Simulation summary

Crystal & Space group & Method & Result & experimental value \\
\hline
tetragonal TaCo2IrH & P4/mmm, No. 123 & r2SCAN meta-GGA & magnetization M 0.2 μ_B/atom & - \\
cubic NaBaF3 & Pm-3m, No. 221 & GGA-PBE & atomic volume 16 Å3/atom & - \\
tetragonal FeCoRh3Sn & I4/mmm, No. 139 & r2SCAN meta-GGA & theoretical band-gap energy 0.0 eV & - \\
Na4HgP2 & R-3m & HSE06 hybrid DFT & atomic volume 26 Å3/atom & volume 26.32 Å³/atom (diffraction) \\
InTaOBr4 & P4 & r2SCAN meta-GGA & atomic volume 29 Å3/atom & - \\
cubic Na3GdO3 & Pm-3m, No. 221 & HSE06 hybrid DFT & maximum atomic magnetic moment μ_max 6.89 μB; spontaneous magnetization 0.79 T; energetic preference for ferromagnetism over the lowest-lying alternative ordering 0.0 meV per magnetic atom & - \\
tetragonal Nb3Co10Al8Ge3 & P-4m2, No. 115 & r2SCAN meta-GGA & formation energy per atom -0.5 eV/atom & - \\
Fe4Co11Cu & P-43m & r2SCAN meta-GGA & formation energy per atom 0.0 eV/atom & - \\
Ag2Fe4Se2S5 & C2 & r2SCAN meta-GGA & energetic preference for ferromagnetism over the lowest-lying alternative ordering -485 meV per magnetic atom & - \\
tetragonal La2HgBi4 & P-4m2, No. 115 & r2SCAN meta-GGA & atomic volume 32 Å3/atom & - \\
D03 LaMg3 & - & GGA-PBE & magnetization M 0.0 μ_B/atom & - \\
trigonal bismuth oxide & P-3m1, No. 164 & GGA-PBEsol & magnetization M 0.0 μ_B/atom & - \\